Simulation summary

ScOs2 (P63/mmc) | GGA-PBE | lattice constant a 5.213 Å | lattice constant c 8.544 Å; vs measured: a = 5.179, c = 8.484 Å (hexagonal Laves C14, MgZn2-type, 300 K, powder XRD)
C15 LuFe2 (Fd-3m) | MACE-MPA-0 (a learned potential that was trained on PBE), at its own relaxed structure and not DFT's | volume 15.4 Å³/atom
cubic perovskite CsCaCl3 (Pm-3m) | r²SCAN-L | energy of formation -2.54 eV/atom
defect chalcopyrite zinc gallium selenide | AM05 | computed least direct gap 1.50 eV; vs measured: band gap = 2.47 eV (powder, 295 K, diffuse reflectance)
K4Nb2S11 (No. 29) | revTPSS | volume 27.0 Å³/atom; vs measured: volume = 25.87 Å³/atom (293 K, diffraction)
Mn3O4 (I41/amd) | r²SCAN+D4 (remark: with HSE06's ε∞) | highest phonon at Γ with LO-TO splitting 710 cm⁻¹
SrIn2As2 (P63/mmc) | GGA-PBEsol | volume 27.9 Å³/atom
YAg2 (I4/mmm) | r²SCAN+rVV10 | lattice constant a 3.691 Å | lattice constant c 9.193 Å; vs measured: a = 3.701, c = 9.201 Å (MoSi2 type)